Calculated properties

Formula & Symmetry & System & experiment & Method & Remark & Result \\
\hline
HfZrSi2O8 & Imm2 & - & - & HSE06 & - & calculated band gap 4.82 eV \\
NbMoAs$_{2}$ & P$\bar{3}$m1 & Sn$_\text{As}$ (site 2 of 2), 1 out of 16 & - & LAK & doubtful: it includes the strain energy of another functional's geometry & substitution energy 1.63 eV \\
tetragonal lithium indate & - & - & optical gap = 4.0 eV (from a Tauc plot, at an unstated temperature, by diffuse reflectance, on a powder) & PBEsol & - & calculated largest energy gap near the Fermi level 1.913 eV; calculated HOMO-LUMO gap 1.913 eV \\
In (indium metal) & Fm$\bar{3}$m & (0 0 1) surface plane, 12.0 Å slab & In (tetragonal, I4/mmm): work function = 4.12 eV & PW91 & - & workfunction 4.00 eV \\
Cd$_{4}$Mg$_{4}$Se$_{3}$Te$_{5}$ & Pm & - & - & GLLB-SC & - & hole eff. mass (directional harmonic avg.) 0.442 mₑ \\
TaVO$_{5}$ & P2/m & - & - & r2SCAN & doubtful: it includes the strain energy of another functional's geometry & ΔH$_{f}$ -2.66 eV per atom \\
3R-tantalum carbosulfide & R$\bar{3}$m & atomically thin sheet, 1-layer slab & - & PBE+D3(BJ) & - & mean distance to the closest neighbouring atom 2.329 angstrom; vertical distance between the top and bottom atoms 5.627 angstrom; cell length a 3.259 angstrom \\
Zr$_{2}$Ti$_{3}$Nb & P$\bar{6}$m2 & - & - & LDA & doubtful: it includes the strain energy of another functional's geometry & E$_{mix}$ (ref. ZrTi$_{2}$ and ZrNb$_{2}$, both P$\bar{6}$m2) 16.47 meV atom⁻¹ \\
zinc-blende cadmium monosulfide & - & (1 1 0) surface plane, 18.8 Å slab & - & PET-OMat-S+D3(BJ) (machine-learned potential) & - & E$_{surf}$ 0.56 J/m2 \\
Ge$_{3}$Si$_{3}$N$_{8}$ & P$\bar{6}$ & Sb$_\text{Ge}$, 1 out of 6 & - & PBEsol & doubtful & substitution energy 3.84 eV \\
HfZrO$_{4}$ (hafnium zirconate) & P2$_{1}$/m & (0 1 0) surface plane, 3.6 Å slab & - & PBE & - & IP 6.21 eV \\
Mo$_{2}$S$_{3}$Se & C2/m & - & Mo2S3Se (alloy, P63/mmc): optical gap = 1.79 eV (1 layer, photoluminescence) & HSE06@PBE & - & calculated band gap 1.18 eV \\
NiAuSn2 & P-3m1 & (11-20) surface, 8.4 Å film & - & r2SCAN & - & workfunction 4.61 eV \\
KFeSe$_{2}$ & C2/c & Vac$_\text{Fe}$[0], 32-atom simulation cell & - & r²SCANh & doubtful & calculated largest energy gap near the Fermi level 0.762 eV \\
BiSbSTe2 & - & sheet & - & PBEsol & - & cell length a 4.158 angstrom; b-axis lattice constant 7.221 angstrom; vertical distance between the top and bottom atoms 6.944 angstrom \\
Mo3ReS7Te & P3m1, no. 156 & neutral S vacancy defect (site 6 of 7), 36-site supercell, all Δμ = 0 relative to the elemental phases & - & PET-MAD-S 1.6 (machine-learned potential) & doubtful: it includes the strain energy of another functional's geometry & E$_{f}$ 2.67 eV \\
CuPt-ordered GaAlAs$_{2}$ & R3m & (11$\bar{2}$0) surface plane, 4.0 Å slab & - & LDA & - & calculated band gap 1.81 eV \\
Si$_{3}$H & - & atomically thin sheet, Br substitution at the outermost H sites & - & WC & - & IP 5.28 eV \\
orthorhombic platinum monosilicide & - & (0 0 1) surface plane, 12.0 Å slab & - & LDA & doubtful: it includes the strain energy of another functional's geometry & E$_{surf}$ 1.82 J/m2 \\
B2NP & R3m & - & - & HSE06 & - & calculated smallest valence-to-conduction band gap at the same k-point 2.314 eV \\
SnPbSi$_{2}$CGe$_{3}$ & Pm & - & - & LAK & doubtful: it includes the strain energy of another functional's geometry & ΔH$_{f}$ 0.43 eV per atom \\
TiWCN & P3m1 & (11-20) surface, 4.3 Å film & - & PET-MAD-S 1.6 (machine-learned potential) & - & E$_{surf}$ 3.46 J/m2 \\
InBP$_{2}$ & P3m1 & (11$\bar{2}$0) surface plane, 7.3 Å slab & - & MACE-MPA-0 (machine-learned potential) & - & E$_{surf}$ 0.01 J/m2 \\
Na$_{2}$MoO$_{4}$ (disodium molybdate) & Fd$\bar{3}$m & vanadium incorporated on the Mo sublattice, 1 out of 8 & undoped Na2MoO4 (Fd-3m): optical gap = 4.57 eV (absorption edge from [F(R)hv]^2 plot, UV-Vis diffuse reflectance) & r2SCAN & - & calculated largest energy gap near the Fermi level 4.351 eV; calculated HOMO-LUMO gap 0.000 eV \\